[r²SCAN] tetragonal PtPd [No. 129], (100) surface, 6.9 Å thick: E_vac − EF = 4.83 eV
[PBEsol] monoclinic Sn4Ge3 [No. 12], (001) surface, 12.3 Å thick: E_vac − EF = 4.25 eV
[PBEsol] ordered W0.5Mo0.5Si2, slab cut parallel to the (100) plane, ~8 Å slab cut parallel to {001} of the tetragonal parent structure, with Al occupying the outermost Si sites: E_vac − EF = 3.36 eV
[PBEsol] cubic Fe2TaSc [No. 225], (110) surface, 4.3 Å thick (remark: doubtful): E_vac − EF = 3.92 eV
[r²SCAN] rhombohedral Cu3Ni [No. 166], (11-20) surface, 6.2 Å thick: E_vac − EF = 4.44 eV
[r²SCAN] hexagonal niobium diselenide (NbSe2) [No. 194], 2D sheet, 2L: E_vac − EF = 5.71 eV; vs lab value: NbSe2 (P63/mmc): work function 5.9 eV
[r²SCAN] rock-salt yttrium monoselenide, (001) surface, 14.2 Å thick: E_vac − EF = 2.62 eV
[rev-vdW-DF2] FeCo, slab cut parallel to the (110) plane, ~8 Å thick: E_vac − EF = 5.08 eV